First-principles data

| formula | space group | case | theory | volume [Å³/atom] | measured |
|---|---|---|---|---|---|
| Cd6SeSTe4 | C222 | - | PET-MAD-S 1.6+D3(BJ) (machine-learned potential) | 31.8 | - |
| NiYC<sub>2</sub> | Amm2, No. 38 | -1% biaxial strain in the (001) plane | PET-OMAD-S (machine-learned potential) | 11.7 | - |
| pyrophanite (MnTiO3) | R-3 | -4.5% biaxial strain in the (0001) plane | PBEsol | 10.0 | unstrained MnTiO3 (R-3): volume = 10.89 Å³/atom (diffraction) |
| MoNiCa<sub>2</sub>Sb<sub>4</sub> | P-4m2, No. 115 | at 6 GPa | CHGNet 0.3.0 (machine-learned potential) | 22.0 | - |
| Ni<sub>3</sub>PtSiGe<sub>3</sub> | Pm, No. 6 | -2.4% uniaxial strain along [001] | PBEsol | 13.5 | - |
| Ti5NiBSi2 | Amm2 | +2% biaxial strain in the (001) plane | PBEsol | 13.8 | - |
| Cs2LiVS4 | Fddd | - | PBEsol | 29.7 | volume = 29.98 Å³/atom (diffraction) |
| Nb<sub>3</sub>HfO<sub>8</sub> | Immm, No. 71 | -3% biaxial strain in the (001) plane | MACE-MPA-0 (machine-learned potential) | 11.9 | - |
| SnVS<sub>2</sub>Se<sub>2</sub> | P3m1, No. 156 | +0.8% biaxial strain in the (0001) plane | rev-vdW-DF2 | 21.9 | - |
| Au<sub>5</sub>Rb | P6/mmm, No. 191 | - | r2SCAN | 22.0 | volume = 21.29 Å³/atom (diffraction) |
| W<sub>2</sub>Hf<sub>2</sub>BaS<sub>6</sub> | P4/mmm, No. 123 | - | PBEsol | 19.6 | - |
| monoclinic HfO2 | P21/c | at 6 GPa | PBEsol | 10.9 | HfO2 (P21/c) at ambient pressure: volume = 11.53 Å³/atom (diffraction) |
| Co<sub>3</sub>Pt<sub>2</sub>PdO<sub>6</sub> | C2/m, No. 12 | -2.4% biaxial strain in the (001) plane | PET-OMat-S (machine-learned potential) | 10.1 | - |
| Cu<sub>5</sub>Na<sub>3</sub>O<sub>4</sub> | Cm, No. 8 | - | MACE-MPA-0 (machine-learned potential) | 14.4 | - |
| Ca<sub>3</sub>SiGe<sub>5</sub> | R3, No. 146 | -0.8% biaxial strain in the (0001) plane | PET-MAD-S 1.6 (machine-learned potential) | 22.5 | - |
| Nb<sub>2</sub>Mo<sub>2</sub>CN<sub>3</sub> | I4/mmm, No. 139 | at 10 GPa | r2SCAN | 10.2 | - |